Calculated properties

| compound | space group | case | functional | remark | result | lab value |
|---|---|---|---|---|---|---|
| AlScN2 | C2/m | - | GGA-PBE | - | ⟨d$_{NN}$⟩ (Al site, 6-fold coordination) 2.125 Å | - |
| CrSeTe | P3m1 | strained +1.5% in shear between [0001] and [11$\bar{2}$0] | rev-vdW-DF2 | - | theoretical bandgap energy 0.00 eV | - |
| Li2NbSbO6 | R3 | - | PBE0@PBE | - | theoretical minimum direct band gap 5.541 eV | - |
| Ta3NbC3Si | Immm | - | LAK | doubtful: it includes the strain energy of another functional's geometry | E$_{f}$ -0.19 eV atom⁻¹ | - |
| BaZrGa$_{2}$Pb$_{2}$ | Amm2 | - | PET-OMat-S (machine-learned potential) | - | volume per atom 29.1 Å³ per atom | - |
| WMoS2Se2 | P-6m2 | +2% biaxial strain in the (0001) plane | PBE+D3(BJ) | - | energy relative to the unstrained structure 11.31 meV atom⁻¹; mean in-plane normal stress in the tension-positive convention 4.840 GPa | - |
| Mo2TiWTe8 | P3m1 | - | LDA | - | DOS near E$_{F}$ (about ±0.4 eV) 0.311 states/eV per atom | - |
| CoNiSi$_{4}$ | P4/mmm | (001) plane strained biaxially by +1% | GFN1-xTB (tight binding) | - | lowest zone-centre optic mode frequency (negative when imaginary) -47.45 cm^-1 | - |
| GeSi$_{5}$ | P3m1 | - | optB88-vdW | without LO-TO splitting | ω$_{max}$(Γ) 492 cm^-1 | - |
| Ga$_{2}$SeS | P6$_{3}$mc | +2% [1$\bar{1}$00] uniaxial strain | PBE+D3 | - | harmonic mean of the directional hole effective masses 0.288 m_0; energy relative to the unstrained structure 2.646 meV atom⁻¹; applied uniaxial stress (σ > 0 for tension) 1.653 GPa | - |
| TaMoSe$_{4}$ | P$\bar{3}$m1 | - | PBE+D3(BJ) | - | volume per atom 20.5 Å³ per atom | - |
| RbZrFeAs2 | I-4m2 | spins alternating (110) planes | GGA-PBE | - | maximum site-projected spin moment 2.718 μB | - |
| orthorhombic perovskite KNbO$_{3}$ | - | - | GGA-PBEsol | - | lowest zone-centre optic mode frequency (negative when imaginary) -49.18 cm^-1; average ε$_{∞}$ 5.595; directionally averaged long-wavelength refractive index 2.365 | electronic permittivity 4.69, refractive index 2.2 (single crystal, at 633 nm) |
| NaY$_{2}$FeO$_{6}$ | R$\bar{3}$ | - | LDA | - | average electron effective mass 1.36 m_0 | - |
| TiSi$_{2}$O$_{6}$ | C2 | (100) plane strained biaxially by -1% | GGA-PBE | - | theoretical bandgap energy 4.23 eV | - |
| BiSbSe$_{3}$ | - | 2D sheet | WC | - | CBM depth below vacuum 5.03 eV | - |
| InAlB$_{2}$N$_{4}$ | R3m | - | PET-MAD-S 1.6 (machine-learned potential) | without LO-TO splitting | ω$_{max}$(Γ) 1221 cm^-1 | - |
| L12 Pd$_{3}$Fe | Pm$\bar{3}$m | - | LDA | - | magnetization M 1.03 μ_B/atom | saturation moment per atom 1.09 μB (experimental moment per formula unit) |
| Pt$_{2}$MnSe$_{3}$ | P$\bar{3}$m1 | - | PET-OMat-S (machine-learned potential) | - | volume per atom 20.3 Å³ per atom | - |
| Ba$_{2}$ZrRuO$_{6}$ | Fm$\bar{3}$m | - | GGA-PBEsol | - | volume per atom 13.5 Å³ per atom | - |
| HfTi$_{2}$VO$_{8}$ | Pm | +0.8% [100] uniaxial strain | r²SCAN | - | theoretical bandgap energy 0.79 eV | - |
| Ca$_{3}$PbSe$_{4}$ | Pmmm | - | r²SCAN | - | unit-cell edge length a 4.238 Å; b lattice parameter 6.020 Å; c-axis length 8.514 Å; density ρ 4.919 g/cm^3; ⟨d$_{NN}$⟩ 2.978 Å | - |
| ringwoodite (Mg$_{2}$SiO$_{4}$) | - | under uniaxial strain of -2.4% in the [110] direction, other dimensions fixed | GGA-PBEsol | - | lowest zone-centre optic mode frequency (negative when imaginary) 202.3 cm^-1; average ε$_{∞}$ 3.044; directionally averaged long-wavelength refractive index 1.745 | unstrained Mg2SiO4 (forsterite): refractive index 1.67 (at 589 nm, single value for birefringent crystal) |
| Ga$_{6}$P$_{5}$As | P3m1 | - | GGA-PBEsol | without LO-TO splitting | ω$_{max}$(Γ) 382 cm^-1 | - |
| Ta2Nb2AsP3 | Pmm2 | -1.2% uniaxial strain along [100] | optB86b-vdW | doubtful: the k-mesh, or the interpolation on it, may be too coarse | DOS near E$_{F}$ (about ±0.2 eV) 0.123 states/eV per atom | - |
| quartz-type GaPO$_{4}$ | - | strained +3% in shear between [1$\bar{1}$00] and [0001] | GGA-PBEsol | - | theoretical bandgap energy 4.55 eV | unstrained GaPO4 (P3121): band gap 7.1 eV |
| Ba$_{2}$OS | R$\bar{3}$m | (0001) plane strained biaxially by +1% | PBE+D3(BJ) | - | theoretical minimum direct band gap 2.212 eV | - |
| face-centered cubic Li | - | (111) plane strained biaxially by +2% | GGA-PBE | - | DOS near E$_{F}$ (about ±0.2 eV) 0.483 states/eV per atom; average Fermi velocity 8.383 10⁵ m/s; energy relative to the unstrained structure 1.952 meV atom⁻¹; mean in-plane normal stress in the tension-positive convention 0.646 GPa | - |
| Cd$_{3}$Se$_{2}$Te | I4/mmm | - | GGA-PBEsol | - | lowest zone-centre optic mode frequency (negative when imaginary) 31.52 cm^-1 | - |
| W4S3Se5 | P3m1 | -3% biaxial strain in the (0001) plane | GFN1-xTB (tight binding) | - | volume per atom 17.1 Å³ per atom | - |
| WMo$_{3}$Se$_{2}$Te$_{6}$ | P3m1 | +2.4% biaxial strain parallel to (0001), zero out-of-plane strain | r2SCAN+rVV10 | - | energy relative to the unstrained structure 14.77 meV atom⁻¹; mean in-plane normal stress in the tension-positive convention 3.860 GPa | - |
| PbCdS2 | P4/mmm | on the lattice of SnCdS2 | MACE-MPA-0 (machine-learned potential) | - | elastic modulus C$_{44}$ 19.17 GPa; ν$_{VRH}$ 0.317; longitudinal wave velocity of the polycrystalline aggregate 3.932 km s⁻¹; transverse sound velocity v$_{t}$ of the polycrystalline aggregate 2.037 km s⁻¹; θ$_{D}$ from elastic constants 239.1 K | - |